crystal	space group	observed	functional	remark	atomic volume [A^3/atom]
ordered TaMo0.5W0.5SiC3	#8	-	r2SCAN+D3(BJ)-ATM	-	12.3
Mn6YGe6	#191	-	DFT-PBEsol	-	13.9
Mg2In3	R-3m	-	DFT-PBEsol	-	23.5
GaPt2SrGe	#129	-	r2SCAN+D3(BJ)	-	19.4
CsI2Br	Pnma	-	hybrid DFT (HSE06)	-	47.5
PdIr5	#164	-	DFT (r2SCAN)	-	14.4
Rb4SiO4	P-1	-	MACE-MPA-0 (machine-learned potential)	-	20.9
GaAgOS	#14	-	DFT (r2SCAN)	-	18.4
SrTeF6	#12	-	DFT (r2SCAN)	-	22.6
Ga3RhSc2	#194	-	DFT-PBEsol	-	16.3
MoCrAs4	Cm	-	hybrid DFT (HSE06)	-	15.6
Co2Nb	#194	Co2Nb (Fd-3m): volume = 12.95 Å³/atom (diffraction)	PET-OMat-S (machine-learned potential)	-	12.7
CaBa2B2Se2S4	#2	-	hybrid DFT (HSE06)	-	25.5
ZnTa2O6	Imm2	ZnTa2O6 (Pbcn): volume = 11.32 Å³/atom (diffraction)	MACE-MPA-0 (machine-learned potential)	-	12.5
AgPd2Ti2	#127	-	EAM (force field)	-	17.7
InPd3	#59	-	r2SCAN+SOC	-	16.0
Co11Si5	#221	-	DFT (r2SCAN)	doubtful	10.6
HgCd2SeTe2	#119	-	DFT-PBEsol	-	32.3
AgPdCa4	#124	-	DFT-PBEsol	-	27.9
Al2Ga5N5As2	#8	-	PET-MAD-S 1.6 (machine-learned potential)	-	13.7
copper peroxide (CuO2)	#166	CuO2 (Fmmm): volume = 18.93 Å³/atom (diffraction)	rev-vdW-DF2	-	9.9
CsCl-type rhodium aluminide	-	-	DFT-PBEsol	-	13.1
CoFeLaB2	#119	-	HSEsol	-	13.0
ordered Sn0.25Ge0.75S0.5Se0.5	#160	-	DFT-PBEsol	-	21.7
CaOBr	#12	-	HSE06+D3	-	22.0
Ni4CoAu2In3	Pm	-	DFT (r2SCAN)	-	16.2
Ni2RhIr	#119	-	r2SCAN+rVV10	-	12.1
TiNb2Mo3	Cmm2	-	PET-MAD-S 1.6 (machine-learned potential)	-	16.7
ReLa2O5	#87	-	DFT-PBEsol	-	14.8
Y2Si3	#12	-	PET-OMAD-S (machine-learned potential)	-	19.3
PtRhLa2P2	#187	-	DFT-PBEsol	-	20.3
PtEuGe3	#107	volume = 20.05 Å³/atom (293 K, diffraction)	SevenNet-l3i5 (machine-learned potential)	-	20.7